Computed values

Calculations on TeO₂ (tellurium(IV) oxide) (P4₂/mnm) with SCAN (remark: doubtful: it includes the strain energy of another functional's geometry) yield an E_form of -0.87 eV per atom. In experiments on TeO2 (P41212), the formation enthalpy is -77.1 kcal/mol (298 K).

With GLLB-SC, we obtain for Mg4GeSiO8 (P3m1) (-1.6% uniaxial strain along [0001]) (remark: doubtful: the differences between the cells may be largely numerical noise or rounding) an electron band mass of 0.51 m₀.

With DFT (PBE), we obtain for Pb2BiTaO6 (R-3) (+1% uniaxial strain along [11-20]) a unit cell dimension a of 6.146 Å, a c of 14.18 Å, a crystallographic density D_x of 9.600 g/cm³, an average nearest-neighbor distance of 2.161 Å, a shortest O–neighbor distance in the first coordination shell of 2.012 Å and a longest O bond length in the first coordination shell of 2.020 Å.

Calculations on YGaAl₄N₆ (Cm) with PET-MAD-S 1.6 (machine-learned potential) yield an arithmetic mean of the Voigt and Reuss shear moduli of 86.25 GPa, an E_VRH of 223.2 GPa, a Poisson's ratio (Hill) of 0.294, a longitudinal wave speed c_L in a polycrystal of 8.447 km/s, a transverse sound velocity v_t of the polycrystalline aggregate of 4.564 km/s and a θ_D from elastic constants of 667.7 K.

Calculations on a sheet of ZrSnSe4 (on the lattice of ZrTiSe4) with DFT (PBEsol) yield a density of states N(E) averaged over approximately E_F ± 0.2 eV of 0.202 states/eV per atom.

With DFT (PBE), we obtain for ordered Ga₀.₇₅Al₀.₂₅Sb (P3m1) a lowest q = 0 optical phonon frequency ν_opt (minus sign if imaginary) of 35.23 cm-1.

Calculations on Zn2STe (R3m) (+0.8% biaxial strain in the (0001) plane) with PET-OMAD-S (machine-learned potential) (remark: without LO-TO splitting) yield a highest phonon wavenumber at q = 0 (without LO–TO splitting) of 294 cm-1.

With DFT (PBE), we obtain for zinc-blende cobalt mononitride a density of states N(E) averaged over approximately E_F ± 0.2 eV of 0.743 states/eV per atom and an average band velocity magnitude at E_F of 4.897 10⁵ m/s.

With r2SCAN meta-GGA, we obtain for ordered Ge₀.₅SiSn₀.₅C (Imm2) (under biaxial strain of +1.5% in the (010) plane, other dimensions fixed) a density of states N(E) averaged over approximately E_F ± 0.2 eV of 0.253 states/eV per atom, an energy difference ΔE with respect to the unstrained lattice of 6.698 meV per atom and an avg. in-plane stress (+ = tension) of 4.707 GPa.

Calculations on InBSb₂ (R3m) (pressurized to 4.5 GPa) with DFT (PBEsol) yield a density of states N(E) averaged over approximately E_F ± 0.2 eV of 0.332 states/eV per atom and an average band velocity magnitude at E_F of 6.196 10⁵ m/s.

With DFT (PBEsol), we obtain for orthorhombic platinum monogermanide (under biaxial strain of +1% in the (001) plane, other dimensions fixed) a density of states N(E) averaged over approximately E_F ± 0.2 eV of 0.257 states/eV per atom, an energy difference ΔE with respect to the unstrained lattice of 3.486 meV per atom and an avg. in-plane stress (+ = tension) of 3.563 GPa.

Calculations on CdGePAs (R3m) (-3% axial strain in the [0001] direction) with PET-OMAD-S (machine-learned potential) yield an atomic volume of 23.9 Å^3/atom.

Calculations on Ba₂BiNbO₆ (Amm2) (pressurized to 7.5 GPa) with DFT (PBEsol) yield a theoretical electronic band gap of 0.00 eV. Experiment gives Ba2BiNbO6 (double perovskite, R-3) a band gap of 2.8 eV (film, 300 K, UV-vis-NIR absorption).

Calculations on cubic lanthanum aluminum oxide (Pm3̄m) (+1.5% axial strain in the [110] direction) with DFT (PBE) yield an electron band mass of 0.57 m₀.

With SevenNet-0 (machine-learned potential), we obtain for HfMo₂N₃ (Immm) an atomic volume of 10.6 Å^3/atom.

Calculations on TaNbW2Se8 (P-6m2) (-1% uniaxial strain along [11-20]) with r2SCAN+D3(BJ) yield a density of states N(E) averaged over approximately E_F ± 0.4 eV of 0.353 states/eV per atom, an energy difference ΔE with respect to the unstrained lattice of 1.200 meV per atom and a uniaxial tensile stress (negative in compression) of -1.727 GPa.